Simulation summary

Task: estimate the DFT-PBEsol result for Zr4RuCu (Cmmm).
Answer: density of states within about 0.2 eV of the Fermi level 0.633 states/eV per atom

Task: estimate the OFR2 result for full-Heusler SnCo$_2$Sc (external pressure of 15 GPa).
Answer: density of states within about 0.2 eV of the Fermi level 0.327 states/eV per atom, mean Fermi velocity 4.552 10⁵ m/s, spin polarisation near the Fermi level 83.54 % and largest spin moment on one atom 0.659 μB
In experiments on SnCo2Sc (Fm-3m) at ambient pressure, the ordered moment is 0.55 μB (for Co, magnetization at 5 K).

Task: estimate the DFT-r2SCAN result for CoAg$_3$ (I4/mmm, No. 139) (remark: not the ground state).
Answer: density of states within about 0.2 eV of the Fermi level 0.322 states/eV per atom, mean Fermi velocity 9.804 10⁵ m/s, spin polarisation near the Fermi level -16.52 % and largest spin moment on one atom 2.036 μB

Task: estimate the DFT-r2SCAN result for Si$_7$C (Amm2, No. 38) (under +3.38% shear between [100] and [001]).
Answer: density of states within about 0.2 eV of the Fermi level 0.065 states/eV per atom, energy relative to the unstrained cell 5.331 meV/atom and shear stress 2.869 GPa

Task: estimate the HSEsol result for L12 Mn$_3$Ge (Pm-3m, No. 221) (+1% isotropic strain within the (001) plane).
Answer: density of states within about 0.2 eV of the Fermi level 0.599 states/eV per atom, spin polarisation near the Fermi level -57.38 % and largest spin moment on one atom 4.282 μB
When unstrained Mn3Ge (Pm-3m) is measured, the ordered moment is 0.87 μB (powder, for Mn, saturation magnetisation per Mn).

Q: What does PBEsol+SOC give for PdMoTa$_2$ (P4/mmm, No. 123)?
A: The density of states within about 0.2 eV of the Fermi level is 0.824 states/eV per atom and the mean Fermi velocity is 3.927 10⁵ m/s.

Task: estimate the DFT-HSE06 result for CuZrGe (P4/nmm, No. 129).
Answer: density of states within about 0.2 eV of the Fermi level 0.311 states/eV per atom

Task: estimate the SCAN+rVV10 result for famatinite Cu3SbS4 (I-42m).
Answer: density of states within about 0.2 eV of the Fermi level 0.167 states/eV per atom

Task: estimate the DFT (LDA) result for CuCeSeTe (R-3m, No. 166).
Answer: density of states within about 0.2 eV of the Fermi level 2.868 states/eV per atom, spin polarisation near the Fermi level 90.43 % and largest spin moment on one atom 0.825 μB

Q: What does DFT-HSE06 give for Au$_2$Ag$_2$CaSrSi$_4$ (C222, No. 21) (same cell size and shape as SrCaAg$_2$Cu$_2$Si$_4$)?
A: The density of states within about 0.2 eV of the Fermi level is 0.222 states/eV per atom.

Task: estimate the DFT-PBEsol result for Hf$_3$Si$_2$ (P4/mbm, No. 127) (+1% isotropic strain within the (001) plane).
Answer: density of states within about 0.2 eV of the Fermi level 0.690 states/eV per atom, energy relative to the unstrained cell 2.560 meV/atom and mean in-plane stress, positive in tension 2.448 GPa

Q: What does DFT-HSE06 give for Sc$_4$S (R-3m, No. 166)?
A: The density of states within about 0.2 eV of the Fermi level is 0.968 states/eV per atom.

Q: What does DFT-r2SCAN give for Zn$_3$Ni$_2$Mg (P6/mmm, No. 191)?
A: The density of states within about 0.2 eV of the Fermi level is 0.399 states/eV per atom.

Q: What does optB88-vdW give for SnGe (Cm) (on the lattice of AlGe)?
A: The density of states within about 0.2 eV of the Fermi level is 0.445 states/eV per atom and the mean Fermi velocity is 10.95 10⁵ m/s.

Q: What does AM05 give for L12 PtNi3 (Pm-3m) (+2% biaxial strain in the (110) plane, other dimensions held)?
A: The density of states within about 0.2 eV of the Fermi level is 1.745 states/eV per atom, the mean Fermi velocity is 2.422 10⁵ m/s, the spin polarisation near the Fermi level is -67.32 % and the largest spin moment on one atom is 0.687 μB.

Task: estimate the DFT-PBEsol result for A15 V$_3$Ge (Pm-3n, No. 223) (uniaxially strained by +2.4% along [110]).
Answer: density of states within about 0.2 eV of the Fermi level 1.464 states/eV per atom, energy relative to the unstrained cell 2.527 meV/atom and uniaxial stress, positive in tension 4.003 GPa

Q: What does AM05 give for BiMgAu (C2/m, No. 12) (same cell size and shape as AgMgBi)?
A: The density of states within about 0.2 eV of the Fermi level is 0.313 states/eV per atom.

Task: estimate the MVS result for RhRu$_2$ScB$_2$ (Cmmm, No. 65).
Answer: density of states within about 0.2 eV of the Fermi level 0.552 states/eV per atom

Task: estimate the r2SCAN+rVV10 result for AlNiTa (Imma, No. 74).
Answer: density of states within about 0.2 eV of the Fermi level 0.782 states/eV per atom

Q: What does DFT-HSE06 give for Os$_2$LaSi$_2$ (I4/mmm, No. 139)?
A: The density of states within about 0.2 eV of the Fermi level is 0.328 states/eV per atom.

Task: estimate the LAK result for Ag$_2$ZrHf (P4mm, No. 99).
Answer: density of states within about 0.2 eV of the Fermi level 0.558 states/eV per atom and mean Fermi velocity 4.395 10⁵ m/s

Task: estimate the LDA (VWN) result for ZnMo$_2$Ti$_3$ (Cmmm, No. 65).
Answer: density of states within about 0.2 eV of the Fermi level 0.918 states/eV per atom

Q: What does rev-vdW-DF2 give for rock-salt NbC (Fm-3m, No. 225) (under +1.8% shear between [110] and [001])?
A: The density of states within about 0.2 eV of the Fermi level is 0.371 states/eV per atom, the mean Fermi velocity is 7.944 10⁵ m/s, the energy relative to the unstrained cell is 1.805 meV/atom and the shear stress is 2.931 GPa.

Q: What does DFT-HSE06 give for Pt$_5$Ti (Cmmm, No. 65)?
A: The density of states within about 0.2 eV of the Fermi level is 0.571 states/eV per atom, the shear modulus (Hill average) is 97.33 GPa, the Young's modulus (Hill average) is 259.8 GPa, the Poisson's ratio (Hill average) is 0.335, the longitudinal speed of sound in a polycrystal is 4.555 km/s and the transverse speed of sound in a polycrystal is 2.271 km/s.